HSE06 run on Pd3Cu7 (C2/m, monoclinic) finished: electronic density of states near the Fermi level (within about 0.2 eV) = 0.204 states/eV per atom
WC run on AgZn5 (Cmmm, orthorhombic) finished: electronic density of states near the Fermi level (within about 0.2 eV) = 0.285 states/eV per atom
r2SCAN+rVV10 run on BiGe6As (R3m, rhombohedral) (remark: doubtful) finished: electronic density of states near the Fermi level (within about 0.2 eV) = 0.483 states/eV per atom
HSE06 run on Sc2CoAl (P4/mmm), on the lattice of Sc2CoIn finished: electronic density of states near the Fermi level (within about 0.2 eV) = 0.346 states/eV per atom, spin polarisation near the Fermi level = -7.75 %, largest atomic spin magnetic moment = 1.718 μB
LDA run on Ti3Ga7 (C2/m, monoclinic) finished: electronic density of states near the Fermi level (within about 0.2 eV) = 0.451 states/eV per atom
HSE12s run on YHf2Al4 (I4/mmm, tetragonal), biaxially strained by +1.6% in the (001) plane finished: electronic density of states near the Fermi level (within about 0.2 eV) = 0.580 states/eV per atom
MS1 run on Ba2PtCu (R3m, rhombohedral), biaxially strained by -0.75% in the (0001) plane finished: electronic density of states near the Fermi level (within about 0.2 eV) = 0.863 states/eV per atom, avg. Fermi velocity vF = 3.255 10⁵ m/s
optB88-vdW run on BaIrPtS6 (P312, trigonal) finished: electronic density of states near the Fermi level (within about 0.2 eV) = 0.953 states/eV per atom
r2SCAN+D4+SOC run on Sr4AuZn3 (Pmm2, orthorhombic), biaxially strained by -3% in the (001) plane finished: electronic density of states near the Fermi level (within about 0.2 eV) = 0.717 states/eV per atom
AM05 run on Hg4Ag3 (I4/mmm) finished: electronic density of states near the Fermi level (within about 0.2 eV) = 0.321 states/eV per atom
LDA run on CdMnAu2 (Fm-3m, cubic) finished: electronic density of states near the Fermi level (within about 0.2 eV) = 0.498 states/eV per atom, avg. Fermi velocity vF = 7.234 10⁵ m/s, spin polarisation near the Fermi level = -38.16 %, largest atomic spin magnetic moment = 3.774 μB
mBEEF run on PdAuSb2 (P-3m1, trigonal) finished: electronic density of states near the Fermi level (within about 0.2 eV) = 0.392 states/eV per atom, avg. Fermi velocity vF = 7.991 10⁵ m/s
rVV10 run on V5Se2 (I4/mmm, tetragonal) finished: electronic density of states near the Fermi level (within about 0.2 eV) = 1.016 states/eV per atom
r2SCAN run on Co4N (Pm-3m, cubic), biaxially strained by +0.75% in the (001) plane finished: electronic density of states near the Fermi level (within about 0.2 eV) = 0.994 states/eV per atom, spin polarisation near the Fermi level = -80.45 %, largest atomic spin magnetic moment = 2.091 μB, strain energy Es = 1.517 meV per atom, mean biaxial stress (tension positive) = 3.367 GPa [experiment: Co4N (Pm-3m): ordered moment 1.43 μB (film, for Co, 300 K, XMCD)]
HSE06 run on LiNiC2O6 (R-3, rhombohedral) (remark: doubtful: the run may have ended in a false, metastable or unconverged electronic or spin state) finished: electronic density of states near the Fermi level (within about 0.2 eV) = 0.112 states/eV per atom, spin polarisation near the Fermi level = 100 %
r2SCAN run on PtCo2Ge2 (P4/mbm, tetragonal) finished: electronic density of states near the Fermi level (within about 0.2 eV) = 0.617 states/eV per atom